compound & space group & case & experiment & functional & remark & result \\
\hline
SrRhGe$_3$(111) slab & Cmmm & - & - & r2SCAN meta-GGA & - & electron work function 3.70 eV \\
YRh3Be & Pm-3m & - & - & r2SCAN meta-GGA & - & calculated density 8.95 g/cm^3; signed distance to the hull of all other phases (positive above) 132 meV per atom; cohesion energy 5.43 eV atom⁻¹; density of states at the Fermi level 0.73 per eV per atom \\
BaLa$_{12}$Sn$_2$MoO$_{24}$ & P$\bar{1}$ & - & - & r2SCAN meta-GGA & - & theoretical bandgap energy 0.64 eV \\
Al$_2$SiO$_2$N$_2$ & P4$_1$22 & - & Al2SiO2N2 (beta-sialon, P63/m): band gap = 5.0 eV (ceramic) & r2SCAN meta-GGA & - & theoretical bandgap energy 4.53 eV \\
BaTi$_{10}$Tc$_8$Ge$_2$ & P4/mmm & - & - & r2SCAN meta-GGA & - & surface energy of the most stable facet and termination 0.03 J m-2; work function Φ for the most stable facet and termination 2.45 eV \\
yttrium oxysulfate & C2/c & - & - & r2SCAN meta-GGA & - & E$_{ST}$(h⁺) 0.82 eV; single-particle level of the hole polaron measured from the VBM 2.24 eV \\
Tl$_3$InZr$_2$O$_{10}$ & P2$_1$/m & - & - & r2SCAN meta-GGA & - & bulk modulus B 146 GPa \\
Li2Mg5Ti3O5N3F2 & P4mm & - & - & r²SCAN+rVV10 & - & magnetic moment 0.00 Bohr magnetons per atom \\
GaAsO4 & Imma & - & GaAsO4 (P3121): formation enthalpy = -240.6 kcal/mol (298 K) & HSE06 hybrid DFT & - & E$_f$ -1.53 eV atom⁻¹ \\
Ca$_5$V$_3$O$_{13}$ & P$\bar{1}$ & - & - & r²SCAN+U & - & mean atomic volume 13.6 Å³/atom \\
Rh$_2$NbGa & I4/mmm & - & - & r2SCAN meta-GGA & - & calculated density 10.40 g/cm^3; signed distance to the hull of all other phases (positive above) -33 meV per atom; cohesion energy 5.73 eV atom⁻¹; density of states at the Fermi level 0.35 per eV per atom \\
scheelite thorium germanate(103) slab & - & - & - & r2SCAN meta-GGA & - & surface energy γ 1.24 J m-2 \\
InGa2S3 & C2/c & (001) surface & - & r²SCAN+rVV10 & - & surface energy γ 0.13 J m-2 \\
LiTa$_3$O$_8$ & C2/c & - & - & r2SCAN meta-GGA & - & calculated density 8.18 g/cm^3; signed distance to the hull of all other phases (positive above) -10 meV per atom; cohesion energy 7.05 eV atom⁻¹ \\
Na3MgAlSnO6 & C2 & - & - & r2SCAN meta-GGA & - & modulus of elasticity in shear 83 GPa; E-modulus 203 GPa \\
barium aluminum tantalate & Fm$\bar{3}$m & - & - & HSE06 hybrid DFT & - & theoretical bandgap energy 5.19 eV \\
KMn$_5$Ge$_3$ & P4/nmm & - & - & r2SCAN meta-GGA & the magnetic order is undecided & largest local moment 3.75 μB; magnetisation μ$_{0M}$ 0.68 T; magnitude of the spin polarisation of the Fermi-level density of states 1 %; energy gain of the FM state over the most stable alternative spin configuration -92 meV per magnetic atom \\
ScTa$_4$C$_4$(001) slab & I4/m & - & - & r2SCAN meta-GGA & - & surface energy γ 2.03 J m-2 \\
La$_2$Ti$_3$O$_9$ & I4/mcm & - & - & r²SCAN for the defects, against the other code's G0W0 band edges & - & p-type pinning energy E$_{pin}$(p) − E$_{VBM}$(G₀W₀) 2.25 eV; depth of the n-type pinning level below the G₀W₀ quasiparticle CBM -0.18 eV \\
MgIn$_4$ON$_4$ & Pmc2$_1$ & - & - & r²SCAN+rVV10 & - & modulus of elasticity in shear 53 GPa; E-modulus 140 GPa \\
Ga$_5$AlSb$_5$As & Pmm2 & - & - & r²SCAN+rVV10 & - & magnetic moment 0.00 Bohr magnetons per atom \\
cubic zinc telluride & - & - & shear modulus = 23.5 GPa, Young's modulus = 61.1 GPa & r2SCAN meta-GGA & - & modulus of elasticity in shear 25 GPa; E-modulus 65 GPa \\
orthorhombic CsRbGd2O4 & Pmmn & - & - & r2SCAN meta-GGA & - & mean atomic volume 18.4 Å³/atom \\
Mg16IrAs7N24 & Pm & - & - & r²SCANh & - & E$_f$ -0.59 eV atom⁻¹ \\
MgScHfN$_3$ & Imm2 & - & - & HSE06 hybrid DFT & - & theoretical bandgap energy 1.49 eV \\
(NO$_2$)$_7$Pd(NO)(PF$_6$)$_8$ & Cm & - & - & HSE06+D3 & - & theoretical bandgap energy 2.90 eV \\
Cr$_2$ZrTe$_4$ & Cm & - & - & r²SCAN+rVV10 & - & calculated density 6.40 g/cm^3; signed distance to the hull of all other phases (positive above) 36 meV per atom; cohesion energy 4.00 eV atom⁻¹; density of states at the Fermi level 0.37 per eV per atom \\
Bi2S3 & R-3m & - & Bi2S3 (Pnma): Young's modulus = 41.5 GPa & r2SCAN meta-GGA & - & modulus of elasticity in shear 15 GPa; E-modulus 37 GPa \\
ScHf$_2$Ti$_6$N$_9$ & P$\bar{3}$1m & - & - & r2SCAN meta-GGA & - & calculated density 7.40 g/cm^3; signed distance to the hull of all other phases (positive above) 26 meV per atom; cohesion energy 6.84 eV atom⁻¹; density of states at the Fermi level 0.37 per eV per atom \\
Pt$_3$AuHgIn & C2/m & - & - & r2SCAN meta-GGA & - & E$_f$ -0.23 eV atom⁻¹ \\
RbSc$_3$Ti$_3$N$_7$ & R3m & - & - & r2SCAN meta-GGA & - & calculated density 4.78 g/cm^3; signed distance to the hull of all other phases (positive above) 13 meV per atom; cohesion energy 6.10 eV atom⁻¹; density of states at the Fermi level 0.10 per eV per atom \\
Si$_2$O$_3$S$_2$ & C2/c & - & - & the study of doping limits (r²SCAN, against HSE06's band edges) & - & p-type dopability limit above the valence band edge -0.72 eV \\